DFT results

We ran HSE06 on the (010) surface plane of orthorhombic Cu2CdGeSe4 (13.7 Å film) and found that its computed direct gap E_g,dir is 1.017 eV. In experiments on bulk Cu2CdGeSe4 (orthorhombic, Pmn21), the band gap is 1.2 eV.

When cubic Bi1 La1 Ni1 (F-43m) is calculated with r2SCAN+rVV10, the computed direct gap E_g,dir is 0.988 eV.

We ran LDA on monoclinic Ge1 Se1 Sn1 Te1 (Pm) (remark: doubtful: the gap is so narrow that the bands may be crossed or inverted) and found that its computed direct gap E_g,dir is 0.536 eV.

We ran HSE06+D3 on a sheet of hexagonal Br1 H1 I1 Y1 (P63mc) (4 layers) and found that its computed direct gap E_g,dir is 3.887 eV.

We ran r2SCAN+rVV10 on the (110) surface plane of alpha-LiMgN (F-43m) (7.0 Å film) and found that its computed direct gap E_g,dir is 1.678 eV. Experimentally, bulk LiMgN (alloy, Fm-3m) has a band gap of 3.3 eV.

When tetragonal F3 Li2 Rb1 (I4/mmm) is calculated with PBEsol, the computed direct gap E_g,dir is 7.287 eV.

We ran sX-LDA on GaAl2B2N5 (Imm2) and found that its computed direct gap E_g,dir is 3.849 eV.

We ran HSE06 on the (11-20) surface plane of rhombohedral Hg3 Mg1 Te5 Zn1 (R3m) (4.5 Å film) and found that its computed direct gap E_g,dir is 2.379 eV.